Calculated properties

r²SCAN predicts that CrFe₂F₉ [P-3m1, No. 164] has a net moment of 0.00 μB per atom.

PBE+D3(BJ) gives CdZnTe₂ [P-4m2, No. 115] a volume of 31.7 Å³ per atom.

LDA gives a 2D sheet of CuAlPBr (in-plane εxx = εyy = -0.5%) (remark: doubtful) a work function of 4.73 eV.

PBE+D3(BJ) gives Zn₃S₂Se [P3m1, No. 156] (biaxial ε∥ = -2.4%, (11-20) plane) a volume of 20.0 Å³ per atom.

WC predicts that Ge₂HfTiO₆ [Pmm2, No. 25] has a theoretical band gap of 1.57 eV.

PBEsol+D3 predicts that orthorhombic MgSiN₂ has a hole mass (harmonic mean over directions) of 1.401 m_e.

PBEsol predicts that Li2TiWO6 [R3] has an energy of formation of -2.55 eV per atom.

LDA gives NiSi2 [Fm-3m] a bulk modulus of 161 GPa.

LDA gives CuGaO₂ [P3m1, No. 156] a density of states within about 0.2 eV of the Fermi level of 0.448 states/eV per atom, a mean Fermi velocity of 1.365 10⁵ m/s and a largest spin moment on one atom of 0.035 μB.

PBE+D3(BJ) predicts that AuAgO₈Br₂ [R3m, No. 160] (at 1.5 GPa) has a lattice constant a of 6.248 Å, a lattice constant c of 23.64 Å, a density of 3.693 g/cm³, a mean distance to the nearest neighbour of 1.758 Å, a shortest distance from O to its first shell of neighbours of 1.623 Å and a longest distance from O to its first shell of neighbours of 1.703 Å.

PBEsol gives MgCdS₂ [R3m, No. 160] (biaxial ε∥ = -1%, (0001) plane) a lattice constant a of 4.024 Å, a lattice constant c of 20.00 Å, a density of 3.567 g/cm³, a mean distance to the nearest neighbour of 2.458 Å, a shortest distance from Mg to its first shell of neighbours of 2.440 Å and a longest distance from Mg to its first shell of neighbours of 2.448 Å.

PBEsol predicts that NbSi [Cmmm, No. 65] (fixed ZrSi cell) has a density of states within about 0.2 eV of the Fermi level of 0.645 states/eV per atom.

Experiment gives Al2O3 (C2/m) a volume of 9.37 Å³/atom (diffraction). PBEsol gives theta-Al₂O₃ a volume of 9.4 Å³ per atom.

CHGNet 0.3.0 (machine-learned potential) gives KScTi2O6 [I-42m] a volume of 11.3 Å³ per atom.

PBEsol predicts that WCrAlC [P6₃mc, No. 186] has an energy of formation of -0.14 eV per atom.

PBE gives SnSiS [P4/nmm, No. 129] a bulk modulus of 37 GPa.

r²SCAN+rVV10 gives full-Heusler TaFe₂Al [Fm-3m, No. 225] a shear modulus (Hill average) of 165.2 GPa, a Young's modulus (Hill average) of 404.3 GPa, a Poisson's ratio (Hill average) of 0.224, a longitudinal speed of sound in a polycrystal of 6.617 km/s, a transverse speed of sound in a polycrystal of 3.948 km/s and an elastic Debye temperature of 560.3 K.

r²SCAN predicts that TaVRe [Imma, No. 74] (under uniaxial strain of +1% in the [001] direction) has a density of states within about 0.2 eV of the Fermi level of 0.791 states/eV per atom.

PBEsol predicts that TiNbGe4 [F222] (-3% biaxial strain in the (001) plane) has a density of states within about 0.2 eV of the Fermi level of 0.328 states/eV per atom, an energy relative to the unstrained cell of 25.71 meV/atom and a mean in-plane stress, positive in tension of -8.922 GPa.

Experiment gives CuCrTiSe4 (spinel, Fd-3m) a density of 5.575 g/cm³ (X-ray density). PBEsol predicts that CuCrTiSe₄ [Ima2, No. 46] has a density of 5.766 g/cm³, a mean distance to the nearest neighbour of 2.382 Å, a lattice constant a of 7.434 Å, a lattice constant b of 10.31 Å, a lattice constant c of 7.205 Å and a mean distance from the Se site to its 4 nearest neighbours of 2.484 Å.

PBE gives B2SbAs [P-4m2] (on the lattice of B2SbP) a bulk modulus of 155 GPa.

PBE gives AlYO₃ [P3m1, No. 156] an elastic Debye temperature of 450.0 K.

r²SCAN gives a sheet of AuBr (+2% biaxial strain in its plane) an energy relative to the unstrained cell of 1.791 meV/atom and a mean in-plane stress, positive in tension of 0.329 N/m.

PBE gives delafossite AuAlO₂ [R-3m, No. 166] a hole mass (harmonic mean over directions) of 0.454 m_e, a shear modulus (Hill average) of 72.23 GPa, a Young's modulus (Hill average) of 190.2 GPa, an elastic constant C11 of 291.8 GPa and an elastic constant C12 of 92.10 GPa.